Computed values

According to DFT-HSE06, FeO6SbSn (No. 163) has a calculated smallest valence-to-conduction band separation at the same k-point of 3.54 eV, a crystallographic density D_x of 6.42 g/cm3 and an energy relative to competing phases of 126 meV/atom.
According to DFT-HSE06, chalcopyrite cadmium tin diarsenide has a calculated smallest valence-to-conduction band separation at the same k-point of 0.21 eV and a calculated energy gap including spin-orbit interaction of 0.12 eV. In experiments on it, the band gap is 0.26 eV (chalcopyrite) and the band gap is 0.26 eV (chalcopyrite, 0 K).
According to DFT-HSE06, kyanite (Al2O5Si) has a calculated smallest valence-to-conduction band separation at the same k-point of 7.82 eV. In the lab, Al2O5Si (P-1) shows a band gap of 9.4 eV (kyanite, 300 K, normal-incidence specular reflectance).
According to DFT-HSE06, BaCdGeTe4 (No. 40) has a calculated smallest valence-to-conduction band separation at the same k-point of 1.33 eV and a calculated energy gap including spin-orbit interaction of 1.06 eV.
According to DFT-HSE06, AlCdSbSe (No. 29) has a calculated smallest valence-to-conduction band separation at the same k-point of 1.78 eV.
At the DFT-HSE06 level, GeSc2Se4 (No. 227) shows a calculated smallest valence-to-conduction band separation at the same k-point of 1.30 eV and a calculated energy gap including spin-orbit interaction of 1.22 eV.
At the DFT-HSE06 level, AgAsIn2Se2 (No. 119) shows a calculated smallest valence-to-conduction band separation at the same k-point of 0.51 eV and a calculated energy gap including spin-orbit interaction of 0.42 eV.
According to r2SCANh, ordered inverse spinel manganese orthotitanate has a calculated smallest valence-to-conduction band separation at the same k-point of 2.36 eV, a crystallographic density D_x of 4.58 g/cm3 and an energy relative to competing phases of -1 meV/atom. Measurements on it find a density of 4.49 g/cm³ (α).
At the HSE06+D3 level, GeHfS3 (No. 62) shows a calculated smallest valence-to-conduction band separation at the same k-point of 1.58 eV, a calculated energy gap including spin-orbit interaction of 1.56 eV, a crystallographic density D_x of 5.31 g/cm3 and an energy relative to competing phases of 14 meV/atom.
According to DFT-HSE06, AgCuIn2S8Sn2 (No. 44) has a calculated smallest valence-to-conduction band separation at the same k-point of 1.51 eV.
At the DFT-HSE06 level, GdI6KRb2 (No. 5) shows a calculated smallest valence-to-conduction band separation at the same k-point of 4.33 eV and a calculated energy gap including spin-orbit interaction of 3.79 eV.
According to HSE06+D3, InGeSe3 (P-31m) has a calculated smallest valence-to-conduction band separation at the same k-point of 1.95 eV, a calculated energy gap including spin-orbit interaction of 1.35 eV, a crystallographic density D_x of 5.81 g/cm3 and an energy relative to competing phases of -43 meV/atom.
According to DFT-HSE06, F6O10Sn13 (No. 15) has a calculated smallest valence-to-conduction band separation at the same k-point of 3.06 eV and a calculated energy gap including spin-orbit interaction of 3.01 eV.
According to DFT-HSE06, dibarium titanate (Ba2TiO4) (No. 139) has a calculated smallest valence-to-conduction band separation at the same k-point of 3.47 eV.
At the DFT-HSE06 level, CaPb3Te4 (Cmmm) shows a calculated smallest valence-to-conduction band separation at the same k-point of 1.39 eV and a calculated energy gap including spin-orbit interaction of 0.34 eV.
At the DFT-HSE06 level, PRuS (No. 14) shows a calculated smallest valence-to-conduction band separation at the same k-point of 1.83 eV.
According to DFT-HSE06, rock-salt lutetium mononitride has a calculated smallest valence-to-conduction band separation at the same k-point of 1.58 eV and a calculated energy gap including spin-orbit interaction of 0.79 eV. Measurements on LuN (Fm-3m) find a smallest direct gap of 1.55 eV (optical absorption edge) and a band gap of 1.55 eV (rock-salt).
According to DFT-HSE06, CaCd2Te3 (No. 9) has a calculated smallest valence-to-conduction band separation at the same k-point of 2.30 eV and a calculated energy gap including spin-orbit interaction of 2.05 eV.
According to DFT-HSE06, DySbTe3 (No. 10) (remark: 4f levels left out) has a calculated smallest valence-to-conduction band separation at the same k-point of 1.06 eV and a calculated energy gap including spin-orbit interaction of 0.74 eV.
According to DFT-HSE06, ZnBeGe2N4 (I-4) has a calculated smallest valence-to-conduction band separation at the same k-point of 3.86 eV, a crystallographic density D_x of 5.60 g/cm3 and an energy relative to competing phases of 46 meV/atom.
At the DFT-HSE06 level, magnesium tin nitride (MgSnN2) (No. 33) shows a calculated smallest valence-to-conduction band separation at the same k-point of 2.30 eV and a calculated energy gap including spin-orbit interaction of 2.30 eV. Measurements on MgSnN2 (alloy, Fm-3m) find a band gap of 2.3 eV.
According to DFT-HSE06, bismuth disulfide (BiS2) (No. 12) has a calculated smallest valence-to-conduction band separation at the same k-point of 1.91 eV and a calculated energy gap including spin-orbit interaction of 1.23 eV. Experiment gives BiS2 (C2/m) a band gap of 1.1 eV (monoclinic high-pressure phase, powder, UV-Vis-NIR spectroscopy).
According to DFT-r2SCAN, AgAlS4Zn2 (No. 121) has a calculated smallest valence-to-conduction band separation at the same k-point of 2.42 eV.
According to DFT-HSE06, Ga2SiTe (No. 122) has a calculated smallest valence-to-conduction band separation at the same k-point of 1.63 eV and a calculated energy gap including spin-orbit interaction of 1.26 eV.